Task: estimate the DFT-PBEsol result for Al6N5P (P3m1) (cell parameters taken from Ga6N5P).
Answer: density of states within about 0.4 eV of the Fermi energy 0.087 states/eV per atom

Task: estimate the PBE+D3(BJ) result for AlB3Ga2N6 (Amm2) (at a pressure of 6 GPa).
Answer: volume 10 Å³/atom

Q: What does DFT-PBEsol give for a sheet of HfPbTe2Se2 (on the lattice of HfSnTe2Se2) (remark: doubtful)?
A: The density of states within about 0.2 eV of the Fermi energy is 0.358 states/eV per atom.

Q: What does DFT-HSE06 give for ordered Zr0.5Ti0.5S2 (P21/m)?
A: The theoretical lowest direct band-gap energy E_dir is 1.333 eV.

Q: What does DFT-r2SCAN give for VFe2Sn (Fm-3m) (remark: not the ground state; doubtful)?
A: The density of states within about 0.2 eV of the Fermi energy is 0.839 states/eV per atom, the average band velocity magnitude at EF is 2.549 10⁵ m/s, the DOS spin polarization near EF is -57.54 %, the Hill-averaged shear modulus GH is 19.82 GPa, the Young's modulus (Voigt–Reuss–Hill average) is 56.66 GPa and the elastic modulus C11 is 135.6 GPa.

Q: What does DFT-PBE give for NaO2V (C2/m)?
A: The density of states within about 0.4 eV of the Fermi energy is 0.537 states/eV per atom and the maximum spin magnetic moment on a single atom is 1.265 Bohr magnetons.
In the lab, NaO2V (C2/m) shows an ordered moment of 0.98 μB (powder, for V).

Q: What does DFT-PBE give for an atomically thin sheet of MoS4Ta (+1% in-plane uniaxial strain perpendicular to the shortest lattice vector)?
A: The density of states within about 0.2 eV of the Fermi energy is 0.439 states/eV per atom, the strain energy is 1.054 meV atom⁻¹ and the uniaxial stress (tension positive) is 1.149 N/m.

Q: What does RPBE give for an atomically thin sheet of ordered Bi2Te1.5Se1.5 (strained +0.75% along both in-plane axes)?
A: The mh* (harmonic average over directions) is 1.076 m0.

Task: estimate the RPBE result for CHfWZr (P-6m2).
Answer: density of states within about 0.2 eV of the Fermi energy 0.897 states/eV per atom

Q: What does r²SCAN+rVV10 give for Hg2Sn (Fm-3m)?
A: The density of states within about 0.2 eV of the Fermi energy is 0.348 states/eV per atom, the average band velocity magnitude at EF is 10.92 10⁵ m/s, the elastic modulus C11 is 48.17 GPa, the elastic modulus C12 is 43.32 GPa and the elastic modulus C44 is -1.08 GPa.

Task: estimate the GLLB-SC result for ordered In0.5Ga0.25Al0.25P (P-4m2) ((001) in-plane biaxial strain of -1%).
Answer: theoretical band gap Eg 2.4 eV
In the lab, unstrained In0.5Ga0.25Al0.25P (alloy, F-43m) shows a band gap of 2.25 eV (disordered alloy, at direct-indirect crossover composition).

Task: estimate the SevenNet-0 (machine-learned potential) result for R8 Si (R-3) (-0.5% biaxial strain in the (0001) plane).
Answer: strain energy 0.145 meV atom⁻¹ and half-trace of the in-plane stress tensor (compression negative) -0.265 GPa